r2SCAN meta-GGA predicts that Nd3O4F in R-3m (remark: 4f levels left out) has a computed band gap of 4.3 eV.
r2SCAN meta-GGA predicts that thenardite-type cadmium orthosilicate has a shear modulus of 45 GPa and a Young's modulus of 122 GPa.
r2SCAN meta-GGA gives TlBiHfTiO6 in R3m, #160 a volume of 14 Å³ per atom.
r2SCAN meta-GGA gives Li2Ta3S6 in P6_3/mcm, #193 a magnetic moment of 0.0 μB per atom.
r2SCAN+rVV10 predicts that Y2BiTe3(210) in P-4m2, #115 has a surface energy of 0.6 J/m².
G0W0 from r2SCAN predicts that RuRhAl4 in P4/mmm has a lifetime of electrons at 2 eV by G0W0 of 7.5 fs, an inelastic mean free path of electrons at 2 eV by G0W0 of 4.6 nm, an inelastic mean free path of electrons at 5 eV by G0W0 of 3.1 nm, a lifetime of holes at 2 eV by G0W0 of 7.3 fs and an inelastic mean free path of holes at 2 eV by G0W0 of 2.0 nm.
r2SCAN+rVV10 gives PbSn3O8 in P2 a density of 7.84 g/cm³, an energy above competing phases of 19 meV/atom and a cohesive energy of 4.73 eV/atom.
G0W0 from r2SCAN, before the exciton gives HgTc2O8 in P-3, #147 a computed band gap by G0W0, before the exciton of 4.38 eV.
HSEsol predicts that Rb4LiSn8TeBr3Cl16 in P1, #1 has an electronic permittivity of 3.82, a lowest optical vibration at Γ of 23 cm⁻¹ and a highest vibration at Γ, with the longitudinal shift of 413 cm⁻¹.
Boltzmann transport at a constant relaxation time (r2SCAN's bands fitted to HSE06's, with spin-orbit coupling) predicts that ZnGa2SiN4 in I-4, #82 (temperature: 300, bands: hse06, doping: 19) has a Seebeck coefficient with 10¹⁹ holes per cm³ at 300 K from the bands alone of 471 μV/K, a conductivity mass with 10¹⁹ holes per cm³ at 300 K of 1.20 mₑ, a complexity factor with 10¹⁹ holes per cm³ at 300 K of 5.8, a peak power factor with holes at 300 K for 10 fs of 24.8 μW/(cm K²), a peak power factor with holes at 300 K for 10 fs along the best axis of 31.2 μW/(cm K²) and a ratio of the best axis's peak power factor with holes at 300 K to the worst axis's at that doping of 2.5.
r2SCAN+rVV10 predicts that NaLiPdH6 in F-43m has a density of 2.81 g/cm³ and a cohesive energy of 2.58 eV/atom.
r2SCAN meta-GGA predicts that MgSb4O11(010) in C2, #5 (remark: may be polar) has a surface energy of 1.4 J/m².
HSE06 hybrid DFT predicts that AgBiTi2O6 in Pmc2_1, #26 has a computed least direct gap of 3.57 eV.
Experimentally, Sr2Nb2O7 (Cmc21) has a volume of 13.58 Å³/atom (diffraction). r2SCAN meta-GGA predicts that layered perovskite strontium pyroniobate in Cmc2_1, #36 has a volume of 14 Å³ per atom.
HSE06+D3 gives RaSnSeS2 in Pnma, #62 a volume of 26 Å³ per atom.
r2SCAN0 gives CaHgO2 in R-3m, #166 a formation energy of -1.9 eV per atom.